Benchmark for MgC2O4·2H2O (Fddd)

Volume
- calculated, r2SCAN+D3: 9.81 Å³/atom
- calculated, r2SCAN+rVV10: 9.7 Å³/atom
- expt.: 10.14 Å³/atom (290 K, diffraction)